PBE+D4 run on NaCl-type calcium sulfide, +1% [001] uniaxial strain finished: volume = 22.9 Å³ per atom; vs observed: unstrained CaS (Fm-3m): volume 23.03 Å³/atom (diffraction)
PET-OMAD-S (machine-learned potential) run on RhPtAl2 (P4/mmm, No. 123) finished: lowest optical phonon at the zone centre (negative if imaginary) = 108.2 cm⁻¹
MACE-MPA-0 (machine-learned potential) run on TiSiC2 (R3m) finished: shear modulus (Hill average) = 59.35 GPa, Young's modulus (Hill average) = 158.3 GPa, elastic constant C11 = 285.9 GPa, elastic constant C12 = 155.4 GPa, elastic constant C13 = 85.40 GPa, elastic constant C33 = 230.1 GPa
DFT-LDA run on MgSiS3 (R-3, No. 148) finished: electron effective mass = 0.47 electron masses
AM05+SOC run on TaTiC (P3m1, No. 156) finished: calculated band gap = 0.00 eV
GGA-PBE run on B3P2N (Imm2, No. 44) finished: electron effective mass = 0.40 electron masses
GGA-PBEsol run on InTe (Fm-3m), at 3 GPa finished: bulk modulus = 64 GPa; vs observed: InTe (6-coordinate, Fm-3m) at ambient pressure: bulk modulus 69.7 GPa
HSE06@PBE run on Cs2HgO2 (I4/mmm, No. 139) finished: calculated band gap = 3.62 eV